KYS2 (space group R-3m) by HSE06 -> calculated band gap 3.32 eV; vs measured: KYS2 (R-3m): band gap = 4.01 eV (doped, band edge in photoluminescence excitation)